DFT results

Crystal & Symmetry & Case & Method & Result & lab value \\
\hline
Pb4S3Te & Pm & Sb substituting for Pb (site 1 of 4), 1 in 16 & r²SCAN+rVV10 & lattice constant a 6.112 Å; cell parameter along the b axis 4.309 Å; c 8.654 Å; average of the 6 shortest interatomic distances from the doping site 3.029 Å; change in cell volume per atom -0.681 % & - \\
ordered K1.5Na1.5Bi & Cm & - & PBEsol & lattice constant a 9.726 Å; cell parameter along the b axis 5.624 Å; c 10.75 Å; calculated density 3.413 g cm⁻³; mean nearest-neighbour (NN) spacing 3.375 Å; mean bond length at the Bi site for 11-fold coordination 3.558 Å & - \\
chalcopyrite CuGaSe2 & I-42d & Ta substituting for Ga, 1 in 10 & r2SCAN & lattice constant a 5.612 Å; c 11.17 Å; average of the 4 shortest interatomic distances from the doping site 2.506 Å; change in cell volume per atom 0.797 % & - \\
Y3In4 & R-3 & - & r2SCAN & lattice constant a 14.08 Å; c 6.400 Å & - \\
Hf2TiS2Se4 & P-1 & - & r²SCAN+D3(BJ) & lattice constant a 3.647 Å; cell parameter along the b axis 6.050 Å; c 9.651 Å; calculated density 6.233 g cm⁻³; mean nearest-neighbour (NN) spacing 2.553 Å; mean bond length at the Hf site for 6-fold coordination 2.594 Å & - \\
SrPdAs & P63/mmc & point defect Co_Pd, 1 out of 8 & r2SCAN & lattice constant a 4.276 Å; c 8.910 Å; average of the 3 shortest interatomic distances from the doping site 2.322 Å; change in cell volume per atom -0.942 % & - \\
Mg4La2PtCu & Amm2 & - & r2SCAN & lattice constant a 8.225 Å; cell parameter along the b axis 4.401 Å; c 10.36 Å & - \\
SrNi2Ge2 & I4/mmm & - & r2SCAN & lattice constant a 4.149 Å; c 10.36 Å; calculated density 6.524 g cm⁻³; mean nearest-neighbour (NN) spacing 2.539 Å; separation of the closest pair of atoms 2.353 Å & a = 4.16, c = 10.187 Å (ThCr2Si2-type body-centered tetragonal, X-ray powder diffraction) \\
Fe6Co & R-3m & - & PBEsol & lattice constant a 3.956 Å; c 16.97 Å; calculated density 8.531 g cm⁻³; mean nearest-neighbour (NN) spacing 2.418 Å; separation of the closest pair of atoms 2.413 Å & - \\
PdF4 & I41md & Au substituting for Pd, 1 in 8 & HSE06 & lattice constant a 6.637 Å; c 6.031 Å; average of the 6 shortest interatomic distances from the doping site 2.015 Å; change in cell volume per atom 1.482 % & - \\
Mg2Cd5STe6 & Cm & - & r2SCAN & lattice constant a 32.53 Å; cell parameter along the b axis 4.552 Å; c 6.391 Å & - \\
Mg2La3Au3Sn & Amm2 & point defect Zn_Mg, 1 out of 8 & r2SCAN & lattice constant a 4.342 Å; cell parameter along the b axis 13.23 Å; c 7.880 Å; average of the 12 shortest interatomic distances from the doping site 3.233 Å; change in cell volume per atom -0.724 % & - \\
In3P2Sb & P3m1 & - & r2SCAN & lattice constant a 4.315 Å; c 21.39 Å & - \\
Sc7NiBr12 & R-3 & - & r2SCAN & lattice constant a 13.93 Å; c 9.517 Å & - \\
NaNiAsO4 & R-3 & point defect H_O (3-fold site), 1 out of 24 & r2SCAN & lattice constant a 4.953 Å; c 26.40 Å; mean separation between the doped site and its nearest neighbour (NN) 1.708 Å; change in cell volume per atom -0.062 % & - \\
Ga4Al2N3P3 & R3 & - & r2SCAN & lattice constant a 6.035 Å; c 17.44 Å & - \\